Calculated properties

DFT-PBEsol predicts that LiAgS (P42/ncm) has a mean atomic volume of 18.3 A^3/atom.
r²SCAN+U predicts that monoclinic Ba₃Ti₂Tc₂O₁₁ (C2/m, no. 12) has a mean atomic volume of 12.8 A^3/atom.
r²SCAN+rVV10 predicts that NaVN2 (C2/c) has a mean atomic volume of 18.3 A^3/atom.
DFT-r2SCAN predicts that cubic Gd₂MgZn (Fm3̄m, no. 225) has a mean atomic volume of 25.3 A^3/atom.
r²SCAN+rVV10 predicts that tetragonal LiCeBi₂ (P4/nmm, no. 129) has a mean atomic volume of 27.6 A^3/atom.
r²SCAN+U+rVV10 gives trirutile Cr₂MoO₆ a mean atomic volume of 10.2 A^3/atom.
DFT-r2SCAN gives Ir2ZnB2 (I4/mmm) a mean atomic volume of 11.1 A^3/atom. As measured, Ir2ZnB2 (I4/mmm) has a volume of 11.08 Å³/atom (diffraction).
DFT-HSE06 gives NaAu3Se2 (P-3m1) a mean atomic volume of 28.2 A^3/atom.
r²SCAN+rVV10 predicts that tetragonal Ta₅MoAu₂ (P4̄m2, no. 115) has a mean atomic volume of 17.2 A^3/atom.
DFT-r2SCAN predicts that hexagonal Hf₂Cr₃Re (P6₃/mmc, no. 194) has a mean atomic volume of 15.4 A^3/atom.
r²SCAN+rVV10 gives cubic TlAgSe (F4̄3m, no. 216) a mean atomic volume of 25.3 A^3/atom. Experimentally, TlAgSe (Pnma) has a volume of 25.11 Å³/atom (diffraction).
DFT-r2SCAN gives monoclinic YMnO₃ (P2₁/m, no. 11) a mean atomic volume of 11.1 A^3/atom. Experiment gives YMnO3 (P63cm) a volume of 12.49 Å³/atom (diffraction).